Computed values

Q: What does r2SCAN0 give for high-pressure hexagonal lithium carbonate?
A: The volume is 7.9 Å³/atom.
In experiments on Li2CO3 (C2/c), the volume is 9.74 Å³/atom (diffraction).

Task: estimate the HSE06+D3 result for K2LaBiTe4 (R-3m, #166).
Answer: net moment 0.00 μB/atom

Task: estimate the r2SCAN+rVV10 result for RbSrCl3 (P4/mmm, #123).
Answer: energy of formation -2.58 eV/atom

Task: estimate the r2SCAN result for RbCuO (I4/mmm, #139).
Answer: volume 21.8 Å³/atom
In experiments on RbCuO (I4/mmm), the volume is 22.04 Å³/atom (diffraction).

Q: What does HSE06 give for magnetoplumbite-type calcium hexaaluminate?
A: The energy of formation is -3.15 eV/atom.
Measurements on it find a formation enthalpy of -10700 kJ/mol (hibonite, 298 K).

Task: estimate the r2SCAN+rVV10 result for CsYCoSe3 (Cmcm, #63).
Answer: volume 29.2 Å³/atom

Task: estimate the r2SCAN+rVV10 result for Ta2S3 (P-31m, #162).
Answer: net moment 0.00 μB/atom

Task: estimate the PBE result for UHg2Zn2 (I4/mmm, #139).
Answer: net moment 0.00 μB/atom